DFT results

Calculations on SrBa2O3 (space group Immm, no. 71) with r2SCAN meta-GGA yield an atomic volume of 20 Å3/atom. With PET-MAD-S 1.6+D3(BJ) (machine-learned potential), we obtain for Au2Cs6IBr3 (space group C2, no. 5) an atomic volume of 48 Å3/atom. With rMS-RPBEl, we obtain for In3Al3NP5 (space group P3m1) (+1% uniaxial strain along [1-100]) an atomic volume of 22 Å3/atom. With DFT-LDA, we obtain for Cu2HgSiSe4 (space group I-42m) an elastic modulus C44 of 36.62 GPa, an isotropic Poisson ratio (VRH) of 0.345, a polycrystalline longitudinal sound velocity of 4.159 km s⁻¹, a transverse sound velocity vt of the polycrystalline aggregate of 2.022 km s⁻¹ and a θD from the mean sound velocity of 243.7 K. Calculations on ScAg2Zn3 (space group P6/mmm) with WC yield an average DOS within approximately ±0.2 eV of the Fermi level of 0.466 states/eV per atom. Calculations on Zn4TaTi (space group P4/mmm, no. 123) with OFR2 yield a computed band gap Eg of 0.0 eV. Calculations on CdZr3Rh2 (space group Fmmm, no. 69) with HSE06 hybrid DFT yield a bulk modulus B0 of 123 GPa. Calculations on Ag2LaSrAs2 (space group P-3m1, no. 164) with PET-MAD-S 1.6 (machine-learned potential) yield a ΔHf of -0.9 eV per atom. With r2SCAN meta-GGA, we obtain for AlPt (space group Pnma, no. 62) (remark: doubtful: it relaxed to a cell whose proportions differ from the given one's by over 8%) a ΔHf of -1.0 eV per atom. Experiment gives AlPt (P213) a formation enthalpy of -199.9 kJ/mol (quoted from the de Boer and Pretorius compilations). Calculations on CuBS2 (space group I-42d, no. 122) (+0.75% biaxial strain in the (100) plane) with GGA-PBEsol yield an atomic volume of 14 Å3/atom. With GGA-PBEsol, we obtain for PtMo2Nb (space group P4/mmm, no. 123) a ΔHf of -0.2 eV per atom. With DFT-LDA, we obtain for HfMg2O4 (space group C2/m, no. 12) (-1.5% biaxial strain in the (100) plane) a computed lowest direct band-gap energy E_dir of 3.841 eV. With optB88-vdW, we obtain for IrPtAl2 (space group P4/mmm) (remark: without LO-TO splitting) a highest Γ-point phonon frequency of 313 cm⁻¹. Calculations on SnAlSe3 (space group P-31m, no. 162) (on the lattice of InSnSe3) with rVV10 yield a minimum optical phonon frequency ω_min at the Γ point (imaginary modes negative) of 32.67 cm⁻¹. With GGA-PBEsol, we obtain for Al3As2Sb (space group I-4m2) an atomic volume of 25 Å3/atom. Calculations on TlPSSe2 (space group Immm, no. 71) with DFT-LDA (remark: doubtful: it relaxed to a cell whose proportions differ from the given one's by over 8%) yield a computed band gap Eg of 0.6 eV. Calculations on Mg2CdZnTe4 (space group Pmm2) with GLLB-SC yield a computed band gap Eg of 2.6 eV. With WC, we obtain for Ca2CdNSb (space group P4/mmm) (on the lattice of Ca2ZnNSb) an average DOS within approximately ±0.2 eV of the Fermi level of 0.067 states/eV per atom. With PET-OMat-S (machine-learned potential), we obtain for stannic selenide (SnSe2) (space group I-42d, no. 122) (-3% uniaxial strain along [110]) a minimum optical phonon frequency ω_min at the Γ point (imaginary modes negative) of 36.75 cm⁻¹. With r2SCAN meta-GGA, we obtain for Ti2PtNiGe2 (space group R3m) (-1% uniaxial strain along [0001]) a minimum optical phonon frequency ω_min at the Γ point (imaginary modes negative) of 110.7 cm⁻¹, a mean electronic dielectric constant ε∞ of 19.10 and a mean long-wavelength refractive index of 4.370. With HSE06+D3(BJ), we obtain for TiZrHfTeO5 (space group P1, no. 1) a computed band gap Eg of 2.6 eV. Calculations on MgCd2SSe2 (space group P3m1) with DFT-LDA yield an atomic volume of 20 Å3/atom. Calculations on Zn6YSb (space group P4/mmm, no. 123) with optPBE-vdW yield a computed band gap Eg of 0.0 eV. Calculations on CSi3 (space group P3m1) with r2SCAN meta-GGA yield a calculated density of 2.710 g/cm3, a mean nearest-neighbour distance of 2.023 Å, a lattice parameter along the a axis of 3.410 Å, a lattice constant c of 17.57 Å and an average C-site bond length (4 nearest neighbors) of 2.012 Å. Calculations on Al9RhMo2 (space group P312, no. 149) with AM05 yield a ΔHf of -0.3 eV per atom. Calculations on Cd3ZnBe2Te6 (space group P1, no. 1) with SevenNet-0 (machine-learned potential) yield a ΔHf of -0.4 eV per atom. Calculations on Sn2Te5 (space group C2/m, no. 12) with PET-MAD-S 1.6 (machine-learned potential) yield a polycrystalline shear modulus in the Voigt-Reuss-Hill approximation of 10.39 GPa, a VRH Young's modulus of 25.21 GPa, an isotropic Poisson ratio (VRH) of 0.213, a polycrystalline longitudinal sound velocity of 2.239 km s⁻¹, a transverse sound velocity vt of the polycrystalline aggregate of 1.352 km s⁻¹ and a θD from the mean sound velocity of 134.1 K. Calculations on ReMo2W (space group P4/mmm, no. 123) with PET-OMAD-S (machine-learned potential) (remark: without LO-TO splitting) yield a highest Γ-point phonon frequency of 257 cm⁻¹. With MS-PBEl, we obtain for 1T-silicon ditelluride a computed band gap Eg of 0.0 eV. With r2SCAN+D3(BJ), we obtain for PF3 (space group Ama2) (at 1.5 GPa) a minimum optical phonon frequency ω_min at the Γ point (imaginary modes negative) of 57.39 cm⁻¹. Calculations on LiBiTe2 (space group R-3m) with DFT-LDA yield a θD from the mean sound velocity of 194.6 K. Calculations on Ba5SSe4 (space group Immm, no. 71) (+0.8% uniaxial strain along [010]) with GGA-PBEsol yield an εs of 14.